First-principles data

Compound, Space group, Case, Functional, Remark, Result, experiment
LuInGa₂O₆, P3̄m1, lattice fixed to that of ScInGa₂O₆, PBEsol, doubtful, hole conductivity effective mass (directional harmonic mean) 2.027 m₀, -
MgCd₅O₆, P31m, -, PBEsol, -, atomic volume 15 Å³ per atom, -
Ga5AlSb6, P3m1, -0.75% biaxial strain in the (11-20) plane, PET-OMAD-S+D3(BJ) (machine-learned potential), -, atomic volume 27 Å³ per atom, -
Al₄P₂AsBi, Pmm2, P = 1.5 GPa, PBE, -, lattice parameter a 4.045 angstrom; lattice constant b 8.113 angstrom; length of lattice vector c 5.742 angstrom; D_calc 3.998 g/cm³; mean NN distance 2.447 angstrom; average distance from the Bi site to its 4 nearest neighbors 2.670 angstrom, -
KZnInH6, P-6m2, -, PBE+U, -, hole conductivity effective mass (directional harmonic mean) 1.047 m₀, -
willemite-II Si₃N₄, I4̄3d, "+2% (001) biaxial strain, out-of-plane dimension fixed", PBE0@PBE, -, calculated E_g (direct) 6.262 eV, "unstrained Si3N4 (c (cubic), Fd-3m): band gap = 4.8 eV"
ordered NaGaSe₁.₅Te₀.₅, P3m1, lattice fixed to that of In₂Ga₂Se₃Te, LDA, -, density of states N(E) averaged over approximately E_F ± 0.4 eV 0.632 states/eV per atom, -
ordered Cs₀.₅Na₀.₅F, R3̄m, -, HSE06@PBE, -, calculated bandgap energy 7.5 eV, -
Sr2ZrTiO6, Amm2, -, HSE06, -, calculated bandgap energy 4.2 eV, -
ordered Hf₀.₅Ti₀.₅N, C2, -, r²SCAN, doubtful: it includes the strain energy of another functional's geometry, formation energy from the elements -1.9 eV per atom, -
CuF₂, P4₂/mnm, "(001) biaxial strain, ε = +2.4%", r2SCAN+D3(BJ)-ATM, -, net spin moment 0.3 μB per atom, -
ordered SnS₀.₅Se₀.₅, -, "sheet, uniaxial strain of -1.2% parallel to the shortest primitive vector", SCAN, -, "E_strained − E_unstrained 0.894 meV per atom; in-plane uniaxial stress (+ tensile, − compressive) -0.541 N/m", -
dhcp Pd, P6₃/mmc, "(0001) biaxial strain, ε = +3%", PBE, -, (0001) out-of-plane strain -2.881 %, -
CdSbSnBr, Pmmn, under uniaxial strain of +0.75% in the [010] direction, PBEsol, -, atomic volume 27 Å³ per atom, -
Li₄AgCuAs₂, R3m, -, PET-OMat-S (machine-learned potential), -, bulk modulus 59 GPa, -
BaTiO₂S, Pm, -, LDA, -, minimum optical phonon frequency ω_min at the Γ point (imaginary modes negative) 99.60 cm⁻¹; average high-frequency dielectric constant 6.634; n_∞ (orientational average) 2.576, -
YScPt2Ga10, Pmmm, -, PET-OMat-S (machine-learned potential), without LO-TO splitting, top zone-centre optical mode 224 cm⁻¹, -
InNa3S2, Pmmm, -, LDA, -, Hill-averaged shear modulus G_H 9.59 GPa; Hill Young's modulus E_H 25.74 GPa; Voigt-Reuss-Hill Poisson ratio ν_VRH 0.342; longitudinal wave speed c_L in a polycrystal 3.874 km s⁻¹; transverse wave speed c_T in a polycrystalline solid 1.900 km s⁻¹; Debye temperature derived from elastic moduli 215.0 K, -
Li₂VNbO₆, P4/m, lattice fixed to that of Li₂TaNbO₆, PBE, -, calculated bandgap energy 0.6 eV, -
Ni₂PAsS₂, P2₁, -, PBEsol, doubtful: it includes the strain energy of another functional's geometry, formation energy from the elements -0.4 eV per atom, -
RbInZr2O6, I-42m, at 6 GPa, MACE-MPA-0+D3(BJ) (machine-learned potential), -, atomic volume 13 Å³ per atom, -
Sc3HfV6Si6, Amm2, -, PBE, -, net spin moment 0.0 μB per atom, -
ScHfCo2, Fm-3m, -, PBEsol, -, calculated bandgap energy 0.0 eV, -
TiTa3Co8, P3m1, -, LDA, -, density of states N(E) averaged over approximately E_F ± 0.4 eV 1.383 states/eV per atom, -
WHfSTe₃, -, "sheet, lattice fixed to that of WMoSTe₃", PBEsol, -, mean NN distance 2.584 angstrom; z_max − z_min of the atomic positions 3.963 angstrom; average distance from the Hf site to its 6 nearest neighbors 2.723 angstrom, -
epsilon-Ti₂N, P4₂/mnm, -, LDA, -, formation energy from the elements -1.6 eV per atom, "formation enthalpy = -397.4 kJ/mol, or -1.373 eV/atom (handbook value quoted as experimental)"
InAlO3, P63/mmc, "+2% biaxial strain in the (10-10) plane, other dimensions held", PBE, -, average electron effective mass 0.25 m₀, -
Ca₂In₂O₅, I4/mmm, -, PBE, doubtful: it includes the strain energy of another functional's geometry, energy relative to the Ima2 phase 440.5 meV per atom, -
In₂AlAs₃, P3m1, -, r2SCAN+D3(BJ), -, calculated E_g (direct) 0.786 eV, -
YAl₄N₅, I4/m, -, PBE, without LO-TO splitting, top zone-centre optical mode 733 cm⁻¹, -
Bi2Te2S, R-3m, -, PBE+D3(BJ), without LO-TO splitting, top zone-centre optical mode 192 cm⁻¹, -
PbSnSTe, Pmm2, "(001) biaxial strain, ε = +3%", PBE, -, "E_strained − E_unstrained 12.55 meV per atom; average in-plane normal stress (+ tensile, − compressive) 2.030 GPa", -